ReSnO5 [Amm2, orthorhombic]
functional: GGA-PBEsol
remark: doubtful
N(E) within ~0.4 eV of EF: 0.334 states/eV per atom
near-EF spin polarization: 28.23 %

cubic WO3, [111] axis strained uniaxially by -2.4%
functional: GGA-PBEsol
volume: 13.7 Å3/atom
experimental value: unstrained WO3 (P21/c): volume 13.22 Å³/atom (diffraction)

MgSrOTe [Cmcm, orthorhombic]
functional: GGA-PBE
me*: 0.24 m_e

monoclinic CoGe, +4.5% (001) biaxial strain, out-of-plane dimension fixed
functional: GGA-PBE
average nearest-neighbor distance ⟨dNN⟩: 2.453 Å
d_min(Ge–first shell): 2.446 Å
maximum first-shell Ge–neighbour separation r_max: 2.671 Å

Mn3FeSi4 [R3], +1% uniaxial strain along [0001]
functional: GGA-PBE
net magnetization: 0.37 μ_B/atom

Mo4S5SeTe2 [Cm], -0.75% biaxial strain in the (100) plane
functional: PBE0@PBE
theoretical bandgap: 1.94 eV

NbTaCu6Te8 [P-42m, tetragonal], under biaxial strain of +1.6% in the (110) plane
functional: GGA-PBEsol
out-of-plane strain ε⊥ for the (110) orientation: -0.914 %

SnSr2S4 [Ama2, orthorhombic]
functional: HSE06@PBE
theoretical bandgap: 3.55 eV

MgScGe [P63/mmc, hexagonal]
functional: PET-OMAD-S (machine-learned potential)
B0: 72 GPa

K2NiF4-type PbBa2O4, external pressure of 10 GPa
functional: DFT-LDA
theoretical bandgap: 1.49 eV
experimental value: PbBa2O4 (tetragonal, I4/mmm) at ambient pressure: band gap 1.7 eV (powder)

MgGePBi [R3m, rhombohedral], [1-100] axis strained uniaxially by -0.8%
functional: GGA-PBE
theoretical bandgap: 0.00 eV

Al4P2AsSb [Cm, monoclinic]
functional: PET-MAD-S 1.6 (machine-learned potential)
remark: without LO-TO splitting
highest phonon wavenumber at q = 0 (without LO–TO splitting): 410 1/cm

Ti2ZrHfO8 [Amm2, orthorhombic]
functional: r²SCAN
remark: doubtful
harmonic average of the effective mass of holes over crystal directions: 1.241 m_e

Ga2PAs [Pmn21, orthorhombic], using the In2PAs cell parameters
functional: GGA-PBEsol
B0: 21 GPa

Sn2GeSeTe2 [P3m1]
functional: GGA-PBEsol
B0: 44 GPa

NiPd2Si6 [I4/mmm, tetragonal]
functional: LAK
N(E) within ~0.2 eV of EF: 0.287 states/eV per atom

Ge2Bi2Te5 [Cm], -0.8% biaxial strain in the (001) plane
functional: PET-OMat-S (machine-learned potential)
energy relative to the unstrained structure: 1.005 meV/atom
mean in-plane stress (negative in compression): -0.600 GPa

TiSiS2 [Pmm2, orthorhombic]
functional: PBE+D3(BJ)
a-axis length: 3.262 Å
b-axis lattice constant: 3.325 Å
c: 6.068 Å
calculated density: 3.535 g/cm^3
average nearest-neighbor distance ⟨dNN⟩: 2.445 Å
d_min(Ti–first shell): 2.502 Å

CrTaCN [R3m, rhombohedral]
functional: GGA-PBEsol
remark: doubtful
N(E) within ~0.2 eV of EF: 0.265 states/eV per atom
⟨vF⟩: 4.437 10⁵ m/s
near-EF spin polarization: -36.15 %

InSe, sheet, +2.4% biaxial strain in its plane
functional: GGA-PBE
ionisation energy: 5.83 eV

Hf2Ti3O10 [R-3m], at 5 GPa
functional: r2SCAN+rVV10
theoretical direct band gap: 1.986 eV

Ga3P2As [Cc, monoclinic], under biaxial strain of -2% in the (001) plane
functional: GLLB-SC
remark: doubtful
me*: 0.26 m_e

Hg5S2Se3 [I-4m2]
functional: optB86b-vdW
volume: 28.5 Å3/atom

Al6Cu2Rh [C2/m, monoclinic], external pressure of 10 GPa
functional: GGA-PBEsol
remark: doubtful
N(E) within ~0.2 eV of EF: 0.277 states/eV per atom

Co7Hf4Ge6 [Im-3m, cubic], under biaxial strain of -0.75% in the (110) plane
functional: GGA-PBE
calculated density: 10.89 g/cm^3
average nearest-neighbor distance ⟨dNN⟩: 2.495 Å
d_min(Ge–first shell): 2.409 Å
maximum first-shell Ge–neighbour separation r_max: 2.485 Å

HgLi2SiTe4 [I-42m, tetragonal]
functional: GGA-PBEsol
lowest zone-center optical phonon frequency (negative if imaginary): 29.88 1/cm

Nb2TaHfN4 [C2/m, monoclinic], [100] axis strained uniaxially by -1%
functional: GGA-PBE
volume: 11.0 Å3/atom

Ni6ScC2Te2 [Pm, monoclinic], under biaxial strain of +1.2% in the (100) plane
functional: GGA-PBE
N(E) within ~0.4 eV of EF: 0.573 states/eV per atom

Ti4Si3Ge [C2/m]
functional: DFT-LDA
remark: doubtful: it includes the strain energy of another functional's geometry
E_f: -0.58 eV/atom

CaRb2H4 [I4/mmm, tetragonal]
functional: rVV10
harmonic average of the effective mass of holes over crystal directions: 1.412 m_e

Al3GaO6 [R32, rhombohedral]
functional: MACE-MPA-0+D3(BJ) (machine-learned potential)
energy relative to the R3 ordering: 1.844 meV/atom

Al2FeLaO6 [P4/mmm, tetragonal]
functional: GGA-PBE
volume: 10.4 Å3/atom